First-principles data

Formula  Symmetry  Case  Theory  Remark  ΔHf [eV per atom]  observed
titanium platinum selenide TiPtSe4  P-3m1  -  PBE+D3(BJ)  -  -0.72  -
CsKNa2  P4/mmm  -  PBE  -  0.03  -
La2O2Bi2SeS3  -  2D slab  MACE-MPA-0 (machine-learned potential)  -  -1.78  -
In2GaPAs2  P3m1  -  MACE-MPA-0 (machine-learned potential)  -  -0.26  -
Rb-Hg compound Rb2Hg7  P-3m1  -  optB86b-vdW  -  -0.24  -
cobalt nickel silicide Co2NiSi6  I4/mmm  -  PBEsol  doubtful: it includes the strain energy of another functional's geometry  -0.54  -
Pd-Ni-Ag compound PdNiAg2  Pmmm  -  PBE  -  0.13  -
ordered W0.75Mo0.25Ge0.5Si1.5  Imm2  -  PET-OMat-S (machine-learned potential)  -  -0.25  -
In3Ga3Te5Se  Pm  -  PBE  -  -0.26  -
orthorhombic ZnGeN2  Pna21  -  PET-OMat-S (machine-learned potential)  -  -0.25  -
ordered Zr0.5Ti0.5O2  I-4m2  -  r2SCAN  doubtful: it includes the strain energy of another functional's geometry  -3.48  ZrTiO4 (Pbcn): formation enthalpy = -2024.1 kJ/mol (298 K)
Zr-V-Zn compound Zr2V3Zn  R-3m  -  PET-OMat-S (machine-learned potential)  -  -0.03  -
Sn2ZrTiS8  P2/m  -  PBE+D3(BJ)  -  -0.98  -
zinc-blende CdS  F-43m  -  PBE  doubtful: it includes the strain energy of another functional's geometry  -0.62  formation enthalpy = -148 kJ/mol, or -0.765 eV per atom (give or take 0.022, at 298 K, by oxide melt solution calorimetry)
Sc6AlIn3N10  Amm2  -  r2SCAN  -  -1.38  -
ZrTaWMoAl12  Pmm2  -  LAK  doubtful: it includes the strain energy of another functional's geometry  -0.34  -
CoCuGeSi  Pmc21  -  PET-OMat-S (machine-learned potential)  -  -0.12  -
NbMoS4  Cm  sheet, 1 layer  PET-OMAD-S (machine-learned potential)  doubtful: it includes the strain energy of another functional's geometry  -1.05  -
Mn-Fe-Pt-Ni compound MnFePtNi  P4mm  -  r2SCAN  doubtful: it includes the strain energy of another functional's geometry  -0.28  -
Ti3MoSi2C6  C2  -  r2SCAN+D3(BJ)-ATM  -  -0.07  -
Co2Al5  P63/mmc  -  r2SCAN  -  -0.43  formation enthalpy = -294 kJ/mol (ε)
ordered In0.5Ga0.5S0.5Se0.5  P3m1  2D slab, 1L nanosheet  PET-MAD-S 1.6+D3(BJ) (machine-learned potential)  -  -0.63  -
ordered Ba2AlTa0.5Nb0.5O6  I4/mmm  -  TPSS  doubtful: it includes the strain energy of another functional's geometry  -2.98  -
tetradymite-type Sb2SeTe2  R-3m  -  LDA  doubtful: it includes the strain energy of another functional's geometry  -0.18  -
Ir-Al compound IrAl3  Pm-3m  -  r2SCAN  doubtful: it includes the strain energy of another functional's geometry  -0.56  -
scandium aluminum oxide ScAlO3  R3c  -  PBEsol  -  -3.34  -
Ag6AsPO8  P23  -  PBE  -  -0.85  -
Si3GeO8  C2  -  MACE-MPA-0+D3(BJ) (machine-learned potential)  -  -2.69  -
BiPO4  Cmcm  -  MACE-MPA-0 (machine-learned potential)  -  -2.14  BiPO4 (monoclinic, P21/c): formation enthalpy = -1173 kJ/mol, or -2.026 eV/atom
ordered Ba0.5Sr0.5Zr0.5Ti0.5O3  F-43m  -  PBE  -  -3.22  -
scandium aluminum nitride Sc2AlN3  P-3m1  -  PBE  -  -1.62  -
ordered Mg0.25Zn0.75O  Cm  -  PBEsol  -  -1.80  -